Simulation summary

* AgBiF<sub>4</sub> (No. 141), +0.8% (001) biaxial strain: DFT-HSE06 (remark: without LO-TO splitting) highest optical phonon frequency at Γ 417 cm⁻¹
* SrSn<sub>2</sub>S<sub>3</sub> (No. 164): DFT-PBEsol (remark: without LO-TO splitting) highest optical phonon frequency at Γ 249 cm⁻¹
* HfPtNiZn (F-43m): PET-OMat-S (machine-learned potential) (remark: without LO-TO splitting) highest optical phonon frequency at Γ 159 cm⁻¹
* cubic Pt<sub>3</sub>Al: MEAM (force field) (remark: without LO-TO splitting) highest optical phonon frequency at Γ 358 cm⁻¹
* ilmenite-type MgGeO3 (R-3), +3% biaxial strain in the (10-10) plane, other dimensions held: DFT-r2SCAN (remark: without LO-TO splitting) highest optical phonon frequency at Γ 674 cm⁻¹; vs experiment: unstrained MgGeO3 (R-3): highest zone-centre phonon = 722 cm⁻¹ (powder, Raman and infrared spectroscopy)
* GaAlAsSb (No. 25): DFT-r2SCAN (remark: without LO-TO splitting) highest optical phonon frequency at Γ 349 cm⁻¹
* Sr<sub>3</sub>Ga<sub>3</sub>Ge<sub>2</sub>SbO<sub>14</sub> (No. 150), (0001) biaxial strain, ε<sub>∥</sub> = +3%, ε<sub>⊥</sub> = 0: r²SCAN+D3(BJ) (remark: without LO-TO splitting) highest optical phonon frequency at Γ 806 cm⁻¹
* BaSrSc<sub>2</sub>S<sub>6</sub> (No. 8): MACE-MPA-0+D3(BJ) (machine-learned potential) (remark: without LO-TO splitting) highest optical phonon frequency at Γ 436 cm⁻¹
* AuIn2 (Fm-3m), +1.5% uniaxial strain along [110]: DFT-HSE06 (remark: without LO-TO splitting) highest optical phonon frequency at Γ 118 cm⁻¹
* Cs<sub>2</sub>GeF<sub>2</sub>Cl<sub>4</sub> (No. 139), (001) biaxial strain, ε<sub>∥</sub> = +3%, ε<sub>⊥</sub> = 0: DFT-PBEsol (remark: without LO-TO splitting) highest optical phonon frequency at Γ 582 cm⁻¹
* ordered AlP<sub>0.25</sub>As<sub>0.75</sub> (No. 115): DFT-PBEsol (remark: without LO-TO splitting) highest optical phonon frequency at Γ 426 cm⁻¹
* NbSi<sub>4</sub>C<sub>5</sub> (No. 82): DFT-HSE06 (remark: without LO-TO splitting) highest optical phonon frequency at Γ 804 cm⁻¹
* Sr<sub>2</sub>SnSe<sub>3</sub> (No. 164): MACE-MPA-0 (machine-learned potential) (remark: without LO-TO splitting) highest optical phonon frequency at Γ 183 cm⁻¹
* PdAlSb (No. 216): SevenNet-l3i5 (machine-learned potential) (remark: without LO-TO splitting) highest optical phonon frequency at Γ 179 cm⁻¹
* Mo<sub>2</sub>W<sub>5</sub> (No. 166): PET-OMAD-S (machine-learned potential) (remark: without LO-TO splitting) highest optical phonon frequency at Γ 227 cm⁻¹
* AgCo<sub>2</sub>Al<sub>3</sub> (No. 123): DFT (LDA) (remark: without LO-TO splitting) highest optical phonon frequency at Γ 383 cm⁻¹
* AgZnPO<sub>4</sub> (silver zinc phosphate) (No. 82): SevenNet-0 (machine-learned potential) (remark: without LO-TO splitting) highest optical phonon frequency at Γ 953 cm⁻¹
* chalcopyrite silver gallium telluride, +1.2% shear deformation between [100] and [001]: DFT-HSE06 (remark: without LO-TO splitting) highest optical phonon frequency at Γ 204 cm⁻¹
* tetragonal PbAg$_{2}$BeSe$_{4}$ (I-4), on the lattice of BeAg2GeSe4: DFT-PBEsol (remark: without LO-TO splitting) highest optical phonon frequency at Γ 552 cm⁻¹
* BaMgZn<sub>2</sub> (No. 225): MACE-MPA-0 (machine-learned potential) (remark: without LO-TO splitting) highest optical phonon frequency at Γ 132 cm⁻¹
* Zr<sub>2</sub>PtIrSi<sub>2</sub> (No. 31): DFT-r2SCAN (remark: without LO-TO splitting) highest optical phonon frequency at Γ 389 cm⁻¹
* CaGa2SiN4 (I-42m): SevenNet-l3i5 (machine-learned potential) (remark: without LO-TO splitting) highest optical phonon frequency at Γ 794 cm⁻¹
* BeGaAlSe<sub>4</sub> (No. 82), +1.6% (001) biaxial strain: B3LYP+SOC (remark: without LO-TO splitting) highest optical phonon frequency at Γ 460 cm⁻¹
* In3Al2P3As2 (R3m), at 1.5 GPa: GFN1-xTB (tight binding) (remark: without LO-TO splitting) highest optical phonon frequency at Γ 412 cm⁻¹